First-principles data

Calculations on chalcopyrite BeCN2 in I-42d with DFT (r2SCAN) yield a calculated minimum direct energy gap of 4.36 eV.
With hybrid DFT (HSE06), we obtain for NaNbSi2O7·3H2O in P1 a calculated minimum direct energy gap of 5.42 eV.
Calculations on Ba3SiO in R-3c with hybrid DFT (HSE06) yield a calculated minimum direct energy gap of 0.45 eV and a density of 4.93 g/cm3.
Calculations on FHSr in F-43m with hybrid DFT (HSE06) yield a calculated minimum direct energy gap of 6.02 eV.
With DFT (r2SCAN), we obtain for S4Se2Sn3 in P-3m1 a calculated minimum direct energy gap of 1.07 eV.
With r2SCANh, we obtain for LiRhSSe in P3m1 a calculated minimum direct energy gap of 1.82 eV and a density of 5.45 g/cm3.
Calculations on double perovskite AgAsCl6Cs2 in Fm-3m with DFT (r2SCAN) yield a calculated minimum direct energy gap of 2.59 eV.
With DFT (r2SCAN), we obtain for LiNaO4W in Cmcm a calculated minimum direct energy gap of 5.60 eV.
With hybrid DFT (HSE06), we obtain for ErSeI in Pmmn (remark: 4f levels left out) a calculated minimum direct energy gap of 2.88 eV.
With hybrid DFT (HSE06), we obtain for Cl19K10Na9 in C2/m a calculated minimum direct energy gap of 6.36 eV.
With DFT (r2SCAN), we obtain for O6Rh3Sc in C2/m a calculated minimum direct energy gap of 1.77 eV.
Calculations on MgAuScS3 in P3m1 with hybrid DFT (HSE06) yield a calculated minimum direct energy gap of 3.15 eV.
Calculations on CaGeI4 in P2_1/m with hybrid DFT (HSE06) yield a calculated minimum direct energy gap of 3.25 eV.
With hybrid DFT (HSE06), we obtain for CdP2 in I4122 a calculated minimum direct energy gap of 2.18 eV. Experimentally, CdP2 (P43212) has a band gap of 2.02 eV (single crystal, 293 K).
With hybrid DFT (HSE06), we obtain for PtSe in P4/mbm a calculated minimum direct energy gap of 1.06 eV.
With hybrid DFT (HSE06), we obtain for P2Sr2Zn in Pmmn a calculated minimum direct energy gap of 1.13 eV, a density of 3.97 g/cm3 and a formation energy with respect to competing phases of 13 meV/atom.